Computed values

[WC] tetragonal TiSrO₃ (space group I4/mcm): volume = 12 Å³ per atom [observed: volume 11.84 Å³/atom (diffraction)]
[SevenNet-0 (machine-learned potential)] Zn₄S₃O (space group P-43m): volume = 18 Å³ per atom
[LDA] 1T-TiSe₂: volume = 20 Å³ per atom [observed: volume 21.80 Å³/atom (diffraction)]
[PBE] intermetallic La₂Cu₂In (space group P4/mbm): volume = 25 Å³ per atom [observed: volume 24.39 Å³/atom (diffraction)]
[PBEsol] Cs2MgCdBr6 (space group P-3m1): volume = 33 Å³ per atom
[PBE] AuCu2 (space group P-3m1): volume = 14 Å³ per atom
[PET-OMat-S (machine-learned potential)] GeSiO₄ (space group P-42₁m): volume = 9 Å³ per atom
[PET-OMat-S (machine-learned potential)] La₂FeCoSi₂ (lanthanum iron cobalt silicide) (space group P-4m2): volume = 20 Å³ per atom
[PET-MAD-S 1.6+D3(BJ) (machine-learned potential)] Mo₂S₃Te (space group P2₁/m): volume = 20 Å³ per atom
[PET-OMat-S (machine-learned potential)] HfZrTi₆Si₈ (hafnium zirconium titanium silicide) (space group Cmmm): volume = 16 Å³ per atom
[PET-OMat-S (machine-learned potential)] Ga3AlP3Sb (space group Pmm2): volume = 23 Å³ per atom
[rev-vdW-DF2] Cd4Hg2SeSTe4 (space group C2): volume = 33 Å³ per atom
[PBE] Zn₃Si₂GeN₆ (space group P31m): volume = 11 Å³ per atom
[PBEsol] Sn₂GeSiO₈ (space group C2): volume = 16 Å³ per atom
[MACE-MPA-0 (machine-learned potential)] InAl₂N₃ (indium aluminum nitride) (space group Cmc2₁): volume = 12 Å³ per atom
[PBEsol] Cd₆Se₂STe₃ (space group P31m): volume = 30 Å³ per atom
[PET-OMat-S (machine-learned potential)] Sc3In2GaN6 (space group C2/m): volume = 12 Å³ per atom
[PBE] Ag2GaAlO4 (space group P-3m1): volume = 12 Å³ per atom
[EAM (force field)] bcc Ta: volume = 18 Å³ per atom [observed: volume 18.06 Å³/atom (diffraction)]
[PBEsol] Pt₃Pd₃SiGe₂ (space group Pm): volume = 15 Å³ per atom
[rigid-ion Morse (force field)] cubic TiBaO₃: volume = 13 Å³ per atom [observed: volume 13.14 Å³/atom (298 K, diffraction)]
[PET-OMat-S+D3(BJ) (machine-learned potential)] AlTlPSb (space group P3m1): volume = 28 Å³ per atom
[MACE-MPA-0 (machine-learned potential)] CdSO₄ (space group Cmcm): volume = 13 Å³ per atom [observed: CdSO4 (Pmn21): volume 12.12 Å³/atom (diffraction)]
[PBE] ZrTiO₄ (zirconium titanium oxide) (space group P2₁2₁2): volume = 12 Å³ per atom